CoRu3 in P-6m2, double counting: fixed, bands: pbesol, kelvin: 600 / PBEsol+DMFT at 600 K with a fixed double counting, paramagnetic / paramagnet's gap by DMFT: 0.0 eV / mass enhancement by DMFT: 1.85 / electronic heat capacity coefficient γ by DMFT, per formula unit: 24.3 mJ/(mol K²) / paramagnet's largest lasting local moment along one axis by DMFT: 0.94 μB / largest instantaneous local moment along one axis by DMFT: 1.71 μB
CuF8Ta in C2221 / r2SCAN+rVV10 / volume: 13.3 Å³/atom
GaPtTaTe5 in Cm / r2SCAN+rVV10 / volume: 27.7 Å³/atom
layered LiO2Ti / r²SCAN / density: 3.95 g/cm³ / energy above competing phases: 35 meV/atom / cohesive energy: 5.82 eV/atom / states at Fermi level: 0.26 per eV per atom; vs lab value: LiO2Ti (Fm-3m): density = 3.8 g/cm³ (powder, cubic, disordered Li and Ti)
IrMnPt in P4mm / r²SCAN / formation energy: -0.40 eV/atom
rock-salt OSr in Fm-3m / HSE / calculated band gap: 4.79 eV; vs lab value: band gap = 5.7 eV
Li11Nb12O36 in P1 / r²SCAN (remark: the magnetic order is undecided) / largest atomic moment: 0.75 μB / magnetisation: 0.02 T / lead of parallel spins over the best other order: 0.0 meV per magnetic atom
BiRhRuO6 in C2 / r2SCAN+rVV10 / volume: 11.6 Å³/atom